CuBe$_3$AlO$_5$ (space group P6$_3$mc) | r2SCAN+U | Young's modulus: 303 GPa
Ba$_4$GeO$_3$ (space group Cmcm) | r2SCAN | volume: 24 Å³ per atom
Li$_2$FeO$_2$ (space group C2/m), (0 0 1) face | r2SCAN | ionization potential: 1.0 eV
CsRbWMo$_2$Tc$_3$Sb$_3$Se$_3$ (space group P2$_1$/m) | r2SCAN+rVV10 | formation energy: -0.5 eV per atom
PNF$_2$ (space group Cmc2$_1$) | r2SCAN+rVV10 | volume: 13 Å³ per atom [lab value: volume = 14.20 Å³/atom (diffraction)]
Cs$_2$Na$_{10}$Pt$_{13}$Cu$_6$Au$_4$ (space group C2/m) | r2SCAN | density: 9.07 g/cm³ | energy above competing phases: 31 meV/atom | cohesive energy: 3.83 eV/atom | states at Fermi level: 0.26 per eV per atom
Na$_2$Sr$_7$O$_8$ (space group R$\bar{3}$m) | r2SCAN+rVV10 | formation energy: -2.7 eV per atom
YMnFeO$_4$ (space group P4$_1$22) | r2SCAN | density: 5.06 g/cm³ | energy above competing phases: 103 meV/atom | cohesive energy: 5.81 eV/atom
NaMn$_2$Si$_2$Te$_6$ (space group P$\bar{3}$1c) | r2SCAN | formation energy: -0.4 eV per atom
orthorhombic dibarium silicate | r2SCAN | density: 5.44 g/cm³ | cohesive energy: 6.14 eV/atom [lab value: density = 5.4 g/cm³]
Sr4Ru7P8 (space group P42/mmc) | SCAN | volume: 19 Å³ per atom
YThCu$_6$Be$_4$ (space group P6/mmm), (10$\bar{1}$1) face | r2SCAN | work function: 3.7 eV